Simulation summary

We ran r²SCAN on Al2InN3 [Cc, monoclinic] (remark: signs depend on the cell's orientation) and found that its r33 (electronic contribution) is -0.20 pm/V and its r11 (electronic contribution) is -0.18 pm/V.
We ran r²SCAN + SOC on NiPd8V2 [C2/m, monoclinic] and found that its orbital magnetic moment of vanadium with spins along [−0.24 0 1] is 0.025 μB, its orbital magnetic moment of nickel with spins along [−0.24 0 1] is 0.066 μB, its orbital magnetic moment of vanadium with spins along [0.62 0 1] is 0.014 μB and its orbital magnetic moment of nickel with spins along [0.62 0 1] is 0.082 μB.
We ran r²SCAN on FeIrMgNb [F-43m, cubic] and found that its density of states at the Fermi level with spin-orbit coupling is 0.54 per eV per atom.
We ran r²SCAN + SOC on AsCrNi [P-62m, hexagonal] and found that its magnetocrystalline anisotropy K is -0.23 MJ/m³ and its magnetic anisotropy energy (MAE) is -0.057 meV per magnetic atom.
We ran r²SCAN on IrLa4Sb [P2_1/m, monoclinic] and found that its ⟨V_Bader⟩(La) is 29.1 Å^3, its ⟨V_Bader⟩(Ir) is 35.0 Å^3 and its ⟨V_Bader⟩(Sb) is 45.5 Å^3.
When CrPd3Au4 [Immm] is calculated with r²SCAN + SOC, the orbital magnetic moment of chromium with spins along [0.52 1 0] is 0.011 μB and the mL(Cr) with spins along the c direction is 0.008 μB.
We ran r²SCAN + SOC on Mn2Ni5Zn2 [C2/m] and found that its orbital magnetic moment of manganese with spins along the b axis is 0.016 μB and its orbital magnetic moment of manganese with spins along [0.06 0 1] is 0.017 μB.
When the 193Ir Mössbauer spectrum of LaIrPH [P4/nmm] is calculated with r²SCAN, the Ir Mössbauer ΔEQ is -1.31 mm/s, the principal component of the electric field gradient at the iridium site is -8.46 ×10²¹ V/m² and the quadrupole asymmetry parameter for iridium is 0.00.
We ran r²SCAN + SOC on Bi4GeTe6S [P-3m1] (remark: The undoped crystal's own electrons and holes change the coefficient by 10 μV/K or more up to 10¹⁹ per cm³ at 300 K, up to 10²⁰ at 600 K and up to 10²⁰ at 900 K, and the second set's often at heavier doping and lower temperature too. Those values, of which some even have their sign reversed, hang on the gap, and on giving electrons and holes the same relaxation time. r2SCAN can close a real gap. HSE06 gives these bands a gap of 0.06 eV) and found that its conductivity-to-relaxation-time ratio (undoped, a direction, 300 K) is 0.76 ×10¹⁸ per Ω m s, its conductivity-to-relaxation-time ratio (undoped, a direction, 600 K) is 2.6 ×10¹⁸ per Ω m s, its conductivity-to-relaxation-time ratio (undoped, a direction, 900 K) is 5.1 ×10¹⁸ per Ω m s, its intrinsic c-axis conductivity per unit relaxation time (σc/τ) at room temperature is 0.046 ×10¹⁸ per Ω m s, its intrinsic c-axis conductivity per unit relaxation time (σc/τ) at T = 600 K is 0.27 ×10¹⁸ per Ω m s and its intrinsic c-axis conductivity per unit relaxation time (σc/τ) at T = 900 K is 0.62 ×10¹⁸ per Ω m s.
We ran r²SCAN + SOC on As2CoMn3 [P-4m2, tetragonal] and found that its magnetocrystalline anisotropy K is -0.19 MJ/m³ and its magnetic anisotropy energy (MAE) is -0.027 meV per magnetic atom.
We ran r²SCAN on Co4Ge7Zr4 [I4/mmm, tetragonal] and found that its elastic tensor component C33 is 289 GPa.
We ran G₀W₀@r²SCAN, plus r²SCAN's shift by spin-orbit coupling on monoclinic Cu2GeS3 (on the r2SCAN structure) and found that its calculated direct band gap is 1.02 eV. In experiments on it, the band gap is 1.59 eV (exciton photoluminescence).